Formula & Symmetry & Case & measured & Functional & Remark & Result \\
\hline
Au2CdHfSe2Te2 & #42 & - & - & PBEsol & - & ΔE_f -0.30 eV atom⁻¹ \\
Y2CuGa & #123 & - & - & PBEsol+SOC & - & mean density of states in a window of roughly ±0.2 eV centred on E_F 0.743 states/eV per atom; mean Fermi velocity ⟨v_F⟩ 3.288 10⁵ m/s \\
In4NP3 & #156 & - & - & r2SCAN & without LO-TO splitting & top zone-centre optical mode 512 1/cm \\
RbNaLi2S2 & P4mm & - & - & PBEsol & - & electron band mass 0.34 m_e \\
CoSb2-type IrN2 & - & -1.2% uniaxial strain along [010] & - & HSE06 & - & lowest zone-center optical phonon frequency (negative if imaginary) 185.2 1/cm \\
CaMgVI6 & P312 & - & - & rVV10 & without LO-TO splitting & top zone-centre optical mode 217 1/cm \\
TiPtAu2 & #63 & - & - & PBEsol & - & θ_D from elastic constants 262.1 K \\
K2TlInO4 & #10 & - & - & PBEsol & - & ε(0) 12.0 \\
KZrF5 & #71 & -1.5% biaxial strain in the (001) plane, other dimensions held & - & HSE06 & - & computed direct gap E_g,dir 8.323 eV \\
LiN3 & #166 & - & - & mBJ & - & electron band mass 2.63 m_e \\
Cu3BiS4 & #215 & - & - & LDA (VWN) & - & mean density of states in a window of roughly ±0.2 eV centred on E_F 0.604 states/eV per atom \\
InAl2BN4 & #111 & - & - & HSE06 & - & computed bandgap 3.34 eV \\
MgO & P63mc & on the lattice of ZnO & - & PBEsol & - & lowest zone-center optical phonon frequency (negative if imaginary) 46.51 1/cm \\
NaAgAl2S2Te2 & C2 & - & - & PBEsol & - & ε(0) 9.7 \\
Ba2CaB2O6 & C2/m & - & - & HSE06+BSE & - & E_B of the lowest-lying direct exciton 0.687 eV; index of refraction at 589 nm (excitons included) 1.908 \\
SiSn & P-6m2 & - & - & r2SCAN & - & computed bandgap 0.37 eV \\
MgCd2ZnO4 & #160 & +1.8% shear strain between [0001] and [11-20] & - & LDA & - & E_strain 0.196 meV/atom; shearing stress (τ) 0.267 GPa \\
Sr2CN2F2 & P-3m1 & - & - & r2SCAN & without LO-TO splitting & top zone-centre optical mode 2147 1/cm \\
Cs3RbLi2P2 & #6 & +1.5% uniaxial strain along [100] & - & rev-vdW-DF2 & - & volume per atom 34.9 Å^3/atom \\
Nb3Sb & #223 & - & - & HSE06 & - & mean density of states in a window of roughly ±0.2 eV centred on E_F 0.235 states/eV per atom \\
CdAlF6 & #166 & on the lattice of CdTlF6 & - & LDA & - & mean density of states in a window of roughly ±0.2 eV centred on E_F 1.780 states/eV per atom \\
LaPd2Sn2 & C2/m & - & - & MACE-MPA-0 (machine-learned potential) & - & lowest zone-center optical phonon frequency (negative if imaginary) 61.61 1/cm \\
NaTaOCl4 & #5 & - & - & r2SCAN+D3(BJ) & - & lowest zone-center optical phonon frequency (negative if imaginary) 14.73 1/cm; relative permittivity ε_r (electronic contribution, averaged over directions) 3.538; orientationally averaged refractive index in the long-wavelength limit 1.881 \\
Be & #194 & +5.4% shear strain between [0001] and [11-20] & - & SCAN+rVV10 & - & mean density of states in a window of roughly ±0.2 eV centred on E_F 0.064 states/eV per atom; unscreened plasma energy averaged over polarisation directions 5.850 eV; ρ × λ (directional average) 19.01 10⁻¹⁶ Ω m²; E_strain 13.04 meV/atom; shearing stress (τ) 9.746 GPa \\
ScPt2Sn & #139 & - & ScPt2Sn (Fm-3m): volume = 17.28 Å³/atom (diffraction) & PET-OMAD-S (machine-learned potential) & - & volume per atom 17.4 Å^3/atom \\
Fr2Tl3InCl6 & Amm2 & - & - & r2SCAN+rVV10 & - & volume per atom 35.9 Å^3/atom \\
La2InCuSi2 & #187 & on the lattice of La2AgCuSi2 & - & vdW-DF-cx & - & mean density of states in a window of roughly ±0.2 eV centred on E_F 0.690 states/eV per atom \\
WPd3 & P63/mmc & - & - & PBEsol & - & K_0 252 GPa \\
CaYS2 & #123 & - & - & r2SCAN & - & basal-plane ρλ 16.79 10⁻¹⁶ Ω m²; ρλ product along [001] 18.80 10⁻¹⁶ Ω m² \\
CdGeN2 & I-42d & - & - & r2SCAN & without LO-TO splitting & top zone-centre optical mode 785 1/cm \\
Zr6PtCu & #200 & - & - & PBEsol & doubtful & dimensionless electron–phonon coupling λ_el-ph 1.352; mean free path l_e of conduction electrons at room temperature 1.363 nm \\
MgCd3S3Se & #156 & - & - & HSE06 & - & volume per atom 25.7 Å^3/atom \\